Simulation summary

1. monoclinic La3O6Y [Cm], N on the O site (site 5 of 6), with 8.33% nitrogen: PBEsol lattice constant a 13.57 Å, lattice constant b 3.886 Å, lattice constant c 6.618 Å, mean distance from the doped site to its 4 nearest neighbours 2.365 Å, change in volume per atom 0.712 %
2. Zr3SnS8 [P-3m1], sheet, 1 layer: PBE+D3(BJ) mean distance to the nearest neighbour 2.570 Å, height between the outermost atoms 2.953 Å, lattice constant a 7.321 Å
3. monoclinic ordered GeS0.5Se0.5 [P21/m], atomically thin sheet, 3L: r2SCAN ionization energy 4.9 eV; vs experimental value: GeS0.5Se0.5 (alloy, Pnma): ionisation energy 5.6 eV (XPS)
4. ZrGeO4 [Cmmm], (010) surface, 6.7 Å film: rigid-ion Morse (force field) surface energy 2.0 J/m2